Calculated properties

Within DFT (r2SCAN), BaV2As2 (space group I4/mmm) is found to have a field gradient Vzz (Ba) of -9.62 ×10²¹ V/m², a field gradient's asymmetry (Ba) of 0.00, a quadrupole coupling size (Ba) of 54.9 MHz, a highest NQR line (Ba) of 27.4 MHz, a field gradient Vzz (V) of 0.70 ×10²¹ V/m² and a field gradient's asymmetry (V) of 0.00.
InSbO3 (space group R3m) was studied in DFT (r2SCAN), where its energy of formation equals -1.6 eV per atom.
LiCaCu2Cl6 (space group No. 2) was studied in r²SCAN+U, where its quadrupole coupling size (Ca) equals 0.897 MHz and its highest NQR line (Ca) equals 0.190 MHz.
Y4NbN5 (space group I4) was studied in DFT (r2SCAN), where its wavelength (dip in reflectance) equals 560 nm and its reflectance (dip in reflectance) equals 11 %.
When RbMnCl3·2H2O (P-1) is measured, the volume is 16.31 Å³/atom (diffraction). Within r²SCAN+U, RbMnCl3·2H2O (space group P-1) is found to have a volume of 16 Å³ per atom.
Ti3Nb (space group No. 194) was studied in DFT (r2SCAN), where its width of hyperbolic range equals 0.00 eV and its mean interband ε2 from 800 to 2500 nm equals 41.
C12H8MnN10 (space group No. 2) was studied in r²SCAN+rVV10, where its electron mass (along c) equals 2.8 m_e, its electron mass (normal to the bc plane) equals 8.6 m_e and its electron mass (normal to the ac plane) equals 31 m_e.
Pd3Sb2S2 (space group I213) was studied in DFT (r2SCAN), where its electrons per atom (filled shells, Pd 4d) equals 9.1, its band centre from the Fermi level (filled shells, Pd 4d) equals -3.68 eV, its electrons per atom (filled shells, Sb 5s) equals 1.8, its band centre from the Fermi level (filled shells, Sb 5s) equals -9.36 eV, its electrons per atom (filled shells, Sb 5p) equals 3.0 and its band centre from the Fermi level (filled shells, Sb 5p) equals -3.57 eV.
Within DFT (r2SCAN), Ba3AcIr2O9 (space group No. 194) is found to have a calculated band gap with spin-orbit coupling of 0.00 eV.
Within DFT (r2SCAN), ZrTa3N6 (space group No. 11) is found to have a mean interband ε2 from 800 to 2500 nm of 9.5.
AgGa3(BO3)4 (space group No. 155) was studied in DFT (r2SCAN), where its plasma frequency equals 0.53 eV, its rms Fermi velocity equals 1.02 ×10⁵ m/s, its resistivity times mean free path equals 200 ×10⁻¹⁶ Ω m², its lowest plasma frequency equals 0.44 eV, its highest plasma frequency equals 0.67 eV and its resistivity times mean free path along best axis equals 133 ×10⁻¹⁶ Ω m².
ScHf2NbC4 (space group No. 10) was studied in DFT (r2SCAN), where its elastic constant (C11) equals 491 GPa, its elastic constant (C12) equals 116 GPa, its elastic constant (C13) equals 123 GPa, its elastic constant (C22) equals 484 GPa, its elastic constant (C23) equals 122 GPa and its elastic constant (C33) equals 475 GPa.
Within DFT (r2SCAN), CoPd6Cu3 (space group No. 11) is found to have a volume of 14 Å³ per atom.
Within r²SCAN+U+rVV10, HgMnCl4 (space group No. 166) is found to have an other spins edge below the valence band top of 0.42 eV and an other spins edge above the conduction band bottom of 0.04 eV.
LaScCu3 (space group Cmcm) was studied in DFT (r2SCAN), where its interband ε2 (0.5 eV) equals 103, its interband ε2 (0.75 eV) equals 64, its interband ε2 (1 eV) equals 49, its interband ε2 (1.25 eV) equals 35, its interband ε2 (1.5 eV) equals 20 and its interband ε2 (2 eV) equals 9.1.
Within DFT (r2SCAN), NiRh5Ga6 (space group C2/m) is found to have a field gradient Vzz (Ni) of 0.52 ×10²¹ V/m², a field gradient's asymmetry (Ni) of 0.64, a quadrupole coupling size (Ni) of 2.04 MHz and a highest NQR line (Ni) of 1.09 MHz.
Sr2Zn5Al (space group No. 63) was studied in DFT (r2SCAN), where its field gradient Vzz (Al) equals 1.75 ×10²¹ V/m², its field gradient's asymmetry (Al) equals 0.18, its quadrupole coupling size (Al) equals 6.21 MHz and its highest NQR line (Al) equals 1.85 MHz.
Within DFT (r2SCAN), K2NaHgF6 (space group No. 14) is found to have an other spins edge below the valence band top of 0.23 eV and an other spins edge above the conduction band bottom of 3.96 eV.
Within r²SCAN+U+rVV10, C2H9MnNO7P2 (space group No. 9) is found to have an electrons per atom (filled shells, N 2p) of 3.3, a band centre from the valence band top (filled shells, N 2p) of -8.04 eV, an electrons per atom (filled shells, H 1s) of 0.5, a band centre from the valence band top (filled shells, H 1s) of -6.94 eV, an electrons per atom (filled shells, Mn 3d) of 5.1 and a band centre from the valence band top (filled shells, Mn 3d) of -1.75 eV.
Within r²SCAN+rVV10, Rb3Mg2CdCl9 (space group P-3m1) is found to have a distance to the next valence band of 0.00 eV.
Y6Mg5Ga (space group No. 65) was studied in DFT (r2SCAN), where its field gradient Vzz (Ga) equals 0.70 ×10²¹ V/m², its field gradient's asymmetry (Ga) equals 0.13, its quadrupole coupling size (Ga) equals 2.89 MHz and its highest NQR line (Ga) equals 1.45 MHz.
Na2SrIrO4 (space group I-4m2) was studied in r²SCAN shifted to the HSE06 gap, where its refractive index at long wavelengths equals 2.06, its electronic permittivity equals 4.23, its refractive index at 589 nm equals 2.20, its birefringence at long wavelengths equals 0.403, its birefringence at 589 nm equals 0.534 and its onset of direct absorption at 1 per μm equals 2.50 eV.
Lu2Sn2O7 (space group Fd-3m) was studied in DFT (r2SCAN), where its bulk over shear modulus equals 1.83, its longitudinal sound speed equals 6.25 km/s, its transverse sound speed equals 3.51 km/s, its mean sound speed equals 3.91 km/s, its Debye temperature equals 503 K and its minimum lattice thermal conductivity equals 1.4 W/(m K).
BaCu4P2 (space group No. 65) was studied in DFT (r2SCAN), where its bulk modulus equals 76 GPa.